DFT results

With MS-B86bl, we obtain for Ba₂CuS₃ (Immm, orthorhombic) a density of electronic states g(E) within roughly 0.2 eV on either side of the Fermi level of 0.115 states/eV per atom.
Calculations on TiTaAl₄ (Amm2, orthorhombic) with MS-PBEl yield a ΔHf of -0.3 eV/atom.
Calculations on LaCoNiP₂ (I4̄m2, tetragonal) with PET-OMat-S (machine-learned potential) yield a volume per atom of 16 Å^3/atom.
With PBEsol, we obtain for Ba₂CuO₂F (R3̄m, rhombohedral) (+1% (0001) biaxial strain) a static dielectric constant ε0 of 13.
Calculations on La₂MgO₂ (I4/mmm, tetragonal) with SevenNet-l3i5 (machine-learned potential) (remark: without LO-TO splitting) yield a highest optical phonon frequency at Γ of 408 cm-1.
With PBEsol, we obtain for InAl3AsP3 (Amm2) a softest optical mode frequency at q = 0 (negative if unstable) of 53.01 cm-1.
With PBEsol, we obtain for WPt2 (Immm) (-2.25% uniaxial strain along [100], other dimensions held) a softest optical mode frequency at q = 0 (negative if unstable) of 116.1 cm-1.
With r²SCAN, we obtain for Cd₃HgTe₄ (P4̄3m, cubic) a direction-averaged lattice contribution to the thermal conductivity at 300 K of 1.910 W/(m·K) and a mean phonon thermal conductivity κph at 300 K, excluding phonon-isotope scattering of 1.921 W/(m·K).
Calculations on MnNiAl (P4/nmm, tetragonal) with PBEsol yield a calculated electronic band gap of 0.0 eV.
With LDA, we obtain for HfPtS4 (P-3m1) a calculated electronic band gap of 0.2 eV.
Calculations on Pt₅Ag₃ (Cmmm, orthorhombic) with PBEsol yield a softest optical mode frequency at q = 0 (negative if unstable) of 80.52 cm-1.
Calculations on Gd2Si2O7 (C2/m) (at 10 GPa) with PBEsol yield a magnetic moment of 1.3 μB/atom.
Calculations on GeSiCSn (P3m1, trigonal) with SCAN+rVV10 yield a calculated electronic band gap of 0.0 eV.
Calculations on CsAg₂F₃ (Immm, orthorhombic) with r²SCAN (remark: without LO-TO splitting) yield a highest optical phonon frequency at Γ of 308 cm-1.
With r²SCAN, we obtain for TiNbCo₂NiAl (C2/m, monoclinic) a ΔHf of -0.3 eV/atom.
Calculations on CsRbLi₂HfSe₄ (P2, monoclinic) with r2SCAN+rVV10+SOC (remark: doubtful: it includes the strain energy of another functional's geometry) yield a ΔHf of -1.5 eV/atom.
With PBEsol, we obtain for CoCu5 (Cmmm) a calculated electronic band gap of 0.0 eV.
Calculations on MgBeGe2As2P2 (C2) with PBEsol (remark: doubtful) yield an average high-frequency dielectric constant of 12.04 and a n∞ (orientational average) of 3.471.
Calculations on LiSc2BiO6 (R3) (at 8 GPa) with PBEsol yield a calculated electronic band gap of 2.2 eV.
Calculations on GaAl₃N₄ (C2/m, monoclinic) (-1% (001) biaxial strain) with r²SCAN yield a calculated minimum direct band gap of 4.518 eV. In experiments on Al0.75Ga0.25N (alloy, wurtzite, P63mc), the band gap is 5.25 eV (film, 300 K, deep-UV photoluminescence).
With optB88-vdW, we obtain for RbK₂H₂F (I4/mmm, tetragonal) a calculated minimum direct band gap of 3.900 eV.
With optB88-vdW, we obtain for tungsten digermanide (WGe₂) (I4/mmm, tetragonal) (uniaxially strained by -0.5% along [110]) a density of electronic states g(E) within roughly 0.2 eV on either side of the Fermi level of 0.324 states/eV per atom, a Fermi velocity averaged over the Fermi surface of 4.518 10⁵ m/s, a total energy per atom referenced to zero strain of 0.388 meV atom⁻¹ and a longitudinal stress in uniaxial tension (+) or compression (−) of -1.655 GPa.
Calculations on Zn₄SeS₂Te (Cm, monoclinic) with HSE06 yield a ΔHf of -0.8 eV/atom.
Calculations on YMo2B6 (P6/mmm) (on the lattice of YNb2B6) with r2SCAN+rVV10 yield a density of electronic states g(E) within roughly 0.2 eV on either side of the Fermi level of 0.499 states/eV per atom.
Calculations on Mg₃Hg₃S₄Se₂ (P3m1, trigonal) with r²SCAN yield an electron band mass of 0.10 m0.
Calculations on KSnFI₂ (P2₁/m, monoclinic) (+1.5% (001) biaxial strain) with SevenNet-l3i5+D3(BJ) (machine-learned potential) (remark: doubtful: it relaxed to a cell whose proportions differ from the given one's by over 8%) yield a total energy per atom referenced to zero strain of 0.799 meV atom⁻¹ and an avg. in-plane stress (+ = tension) of 0.259 GPa.
With PBEsol, we obtain for AgMg5 (P-62m) a ΔHf of -0.1 eV/atom.
Calculations on Mg₃Ti₂ (R3̄m, rhombohedral) with LDA yield a density of electronic states g(E) within roughly 0.2 eV on either side of the Fermi level of 0.775 states/eV per atom.
With HSE06, we obtain for BiSbTe3 (P21/m) (remark: without LO-TO splitting) a highest optical phonon frequency at Γ of 169 cm-1. In experiments on BiSbTe3 (alloy, R-3m), the highest zone-centre phonon is 155.5 cm⁻¹ (Raman).
With HSE06, we obtain for Cs₂K₂Mg₄SbAs₃ (I4mm, tetragonal) (+1.5% (001) biaxial strain) (remark: without LO-TO splitting) a highest optical phonon frequency at Γ of 302 cm-1.
Calculations on BiSeO (I4/mmm) with PBEsol yield a ΔHf of -0.8 eV/atom.
Calculations on PdPtAuCu₂ (Cm, monoclinic) (under 2.5 GPa) with PBEsol yield a volume per atom of 14 Å^3/atom.